Simulation summary

With r2SCAN+rVV10, we obtain for Ni2TeS2 in Pbcn a density of 6.33 g/cm³, an energy above competing phases of 161 meV/atom, a cohesive energy of 3.96 eV/atom and a states at Fermi level of 0.51 per eV per atom.

Calculations on GeTeSe in I212121 with r2SCAN+rVV10 yield a magnetic moment of 0.0 μB per atom.

Calculations on Ba2CuO2(BO3) in C2/m with r2SCAN meta-GGA yield a magnetic moment of 0.0 μB per atom.

With r2SCAN+rVV10, we obtain for InHfPSe6 in P6322 a volume of 27 Å³ per atom.

Calculations on MgAl3O in P4/nmm with r2SCAN meta-GGA yield a density of 2.94 g/cm³, an energy above competing phases of 58 meV/atom, a cohesive energy of 4.20 eV/atom and a states at Fermi level of 0.24 per eV per atom.

With r2SCAN meta-GGA, we obtain for Cs3NaLiAl3TiF18 in Cm a magnetic moment of 0.0 μB per atom.

Calculations on Cs2KNiF6 in I4/mmm with r2SCAN+U yield a volume of 18 Å³ per atom.

Calculations on TmPtScO5 in Pbam with r2SCAN meta-GGA yield a density of 8.82 g/cm³ and an energy above competing phases of 101 meV/atom.

Calculations on CuB2O4 in C2/c with r2SCAN+U yield a bulk modulus of 213 GPa.

Calculations on FeGa in Pm-3m with the learned potential PET-OMATPES, at its own relaxed structure and not DFT's yield a volume in a learned potential, at its own relaxed structure of 12.63 Å³ per atom, a formation energy in a learned potential, at its own relaxed structures of 0.093 eV per atom and an energy above rivals in a learned potential, at its own relaxed structures of 213 meV per atom. When FeGa (R-3m) is measured, the volume is 13.33 Å³/atom (diffraction).

Calculations on MgCrF7 in Imma with r2SCAN+U (remark: the magnetic order is undecided) yield a largest atomic moment of 0.86 μB, a magnetisation of 0.09 T and a lead of parallel spins over the best other order of 0.0 meV per magnetic atom.

With r2SCAN meta-GGA, we obtain for NaFeB2O6 in C2/c a volume of 8 Å³ per atom.

Calculations on CoRh2 in P42/mnm with r2SCAN meta-GGA yield a magnetic moment of 1.3 μB per atom.

With r2SCAN meta-GGA, we obtain for Co3O2F4 in P21 a formation energy of -1.9 eV per atom.

Calculations on beryllium orthosilicate in I-4 with r2SCAN meta-GGA yield a magnetic moment of 0.0 μB per atom.

Calculations on Rh2WO6 in P321 with r2SCANh yield a magnetic moment of 0.0 μB per atom.

Calculations on Al2GeO5 in C2/c with r2SCAN meta-GGA yield a magnetic moment of 0.0 μB per atom.

Calculations on Ca2MoCu in Pmmn with r2SCAN meta-GGA yield a magnetic moment of 0.0 μB per atom.

With r2SCAN meta-GGA, we obtain for Mn2SiO4 in Fddd a largest atomic moment of 4.08 μB, a magnetisation of 0.00 T and a lead of parallel spins over the best other order of -58 meV per magnetic atom. Experiment gives Mn2SiO4 (orthorhombic, Pnma) an ordered moment of 5 μB (for Mn, 4.2 K).

Calculations on CuSn3As5 in P1 (no spin) with r2SCAN+rVV10 yield a volume of 26 Å³ per atom.

With r2SCAN meta-GGA, we obtain for SrHf2O5 in Fddd a formation energy of -3.7 eV per atom.

Calculations on Co2Zn3Sb4 in C2/c with r2SCAN+rVV10 yield a density of 7.87 g/cm³, an energy above competing phases of 83 meV/atom, a cohesive energy of 2.95 eV/atom and a states at Fermi level of 0.47 per eV per atom.

With r2SCAN+U, we obtain for BiFe3O6 in Pna21 a volume of 12 Å³ per atom.

With r2SCAN meta-GGA, we obtain for Ca2Si3S in R-3m a formation energy of -1.0 eV per atom.